| compound | symmetry | case | functional | remark | result | measured |
|---|---|---|---|---|---|---|
| Rb2CaZn2S4 | C2/m | - | TASK | - | electron effective mass 0.54 m_e | - |
| Ag (metallic silver) | Fm$\bar{3}$m, cubic | - | PBEsol | - | theoretical density 10.78 g/cc; average distance from each atom to its closest neighbor 2.865 Å; unit-cell parameter a 4.051 Å; ⟨d⟩ from the Ag site to its 12 NNs 2.865 Å | density = 10.5 g/cm³ (bulk), a = 4.09 Å (fcc) |
| yavapaiite-type SrGeP$_2$O$_8$ | C2/m, monoclinic | (001) in-plane biaxial strain of +1.2% | r2SCAN | - | photon energy at which the absorption coefficient reaches 10 μm⁻¹ 6.207 eV; reflectance (589 nm) 6.583 %; index of refraction n for 589 nm light 1.690; optical constant k at λ = 589 nm 0.000; index of refraction n for 193 nm light 1.940; optical constant k at λ = 193 nm 0.204 | - |
| CaCu$_4$As$_2$ | R$\bar{3}$m, rhombohedral | - | WC | - | electronic DOS in a window of about ±0.2 eV centered on the Fermi energy 0.220 states/eV per atom | - |
| TaMoNiAl | F$\bar{4}$3m, cubic | +1.5% strain applied along the [001] axis | HSE06 | - | electronic DOS in a window of about ±0.2 eV centered on the Fermi energy 0.058 states/eV per atom | - |
| PuIn$_2$ | Cmmm, orthorhombic | (100) in-plane biaxial strain of +1.5% | TASK | not the ground state | magnetic moment 0.0 Bohr magnetons per atom | - |
| Ge$_6$Si$_3$C | R3m, rhombohedral | (0001) in-plane biaxial strain of +2.4% | vdW-DF3-opt1 | - | electronic DOS in a window of about ±0.2 eV centered on the Fermi energy 0.066 states/eV per atom | - |
| Sc5RuAu4 | P4/mmm | - | r2SCAN | - | E$_f$ -0.8 eV per atom | - |
| 2H-tungsten(IV) telluride | - | under 2 GPa pressure | HSE06 | - | photon energy at which the absorption coefficient reaches 10 μm⁻¹ 1.814 eV; reflectance (589 nm) 42.78 %; index of refraction n for 589 nm light 4.523; optical constant k at λ = 589 nm 1.057; index of refraction n for 193 nm light 1.628; optical constant k at λ = 193 nm 2.603 | - |
| ZrTa$_6$C$_7$ | C2/m, monoclinic | - | PBEsol | - | E$_f$ -0.7 eV per atom | - |
| WCrO6 | P4/nmm | at 10 GPa | PBEsol | - | electronic DOS in a window of about ±0.4 eV centered on the Fermi energy 0.145 states/eV per atom | - |
| CsNiIrCl$_6$ | P312, trigonal | - | PBEsol | - | elastic stiffness coefficient c$_{44}$ 6.84 GPa; maximum atom-resolved spin moment 1.402 μB; Poisson's ratio (Voigt–Reuss–Hill average) 0.309; longitudinal sound velocity v$_l$ (polycrystalline) 3.069 km/s; S-wave velocity of the polycrystalline material 1.614 km/s; elastic-constant Debye temperature T$_D$ 177.0 K | - |
| Li$_2$SnI$_4$ | P1, triclinic | ordered P1 structure with 62% unlike-atom pairs | PET-OMAD-S+D3(BJ) (machine-learned potential) | - | K$_0$ 21 GPa | - |
| K3NaAg2SbBi | Pm | Pm order with 52% unlike pairs | PET-OMat-S (machine-learned potential) | - | volume 34 Å^3/atom | - |
| Ti$_3$RuCoCu | I4/mmm, tetragonal | - | r2SCAN | - | electronic DOS in a window of about ±0.4 eV centered on the Fermi energy 0.760 states/eV per atom; spin polarization P close to the Fermi level 20.04 %; maximum atom-resolved spin moment 1.419 μB | - |
| Zr$_2$Ti$_2$BiSb | I4mm, tetragonal | - | HSE06 | - | computed band gap E$_g$ 0.0 eV | - |
| Ge$_7$Si$_4$C$_3$ | R3m, rhombohedral | (0001) in-plane biaxial strain of +1.6% | PET-OMat-S (machine-learned potential) | - | volume 18 Å^3/atom | - |
| YSi$_2$ (yttrium disilicide) | Cmcm, orthorhombic | - | MACE-MPA-0 (machine-learned potential) | - | volume 20 Å^3/atom | YSi2 (P6/mmm): volume = 17.71 Å³/atom (diffraction) |
| ScAl$_3$N$_4$ | P$\bar{4}$3m, cubic | - | SCAN | - | volume 11 Å^3/atom | - |
| La2IrO5 | I4/m | at 10 GPa | PBEsol | - | computed band gap E$_g$ 0.0 eV | - |
| BaCa$_3$Se$_4$ | Imma, orthorhombic | - | LDA | doubtful: it includes the strain energy of another functional's geometry | E$_f$ -2.0 eV per atom | - |
| Mg$_3$Co$_4$Ga | P4/mmm, tetragonal | - | PBEsol | - | elastic stiffness coefficient c$_{13}$ 91.14 GPa; elastic stiffness coefficient c$_{33}$ 140.2 GPa; elastic stiffness coefficient c$_{44}$ 101.0 GPa; maximum atom-resolved spin moment 0.769 μB; Poisson's ratio (Voigt–Reuss–Hill average) 0.266; longitudinal sound velocity v$_l$ (polycrystalline) 5.740 km/s | - |
| ZrMn$_6$GaSn$_5$ | P$\bar{6}$m2, hexagonal | lattice fixed to that of ZrMn$_6$GaPb$_5$ | PBEsol+DMFT | - | maximum dynamically screened moment of a d shell in the paramagnetic state 3.455 μB; instantaneous d-shell moment (maximum over sites) 3.623 μB | - |
| Mg$_2$TeCl$_2$ | P$\bar{3}$m1, trigonal | - | rev-vdW-DF2 | - | elastic stiffness coefficient c$_{13}$ 12.65 GPa; elastic stiffness coefficient c$_{33}$ 30.93 GPa; elastic stiffness coefficient c$_{44}$ 10.51 GPa; Poisson's ratio (Voigt–Reuss–Hill average) 0.248; longitudinal sound velocity v$_l$ (polycrystalline) 3.841 km/s; S-wave velocity of the polycrystalline material 2.223 km/s | - |